First-principles data

rev-vdW-DF2 predicts that Sn₃O₄ (tritin tetroxide) in P2₁/c has a computed widest DOS gap near the Fermi level E_F of 1.852 eV and a computed HOMO-LUMO energy gap ΔE_HL of 1.852 eV. Experiment gives Sn3O4 (P21/c) a band gap of 2.61 eV (nanostructure, diffuse reflectance).
r²SCAN+rVV10 gives a F atom occupying an O lattice site in Cs₄RhO₄ in I4/m (1/16 substitution) (remark: not the ground state) a computed widest DOS gap near the Fermi level E_F of 0.368 eV and a computed HOMO-LUMO energy gap ΔE_HL of 0.368 eV.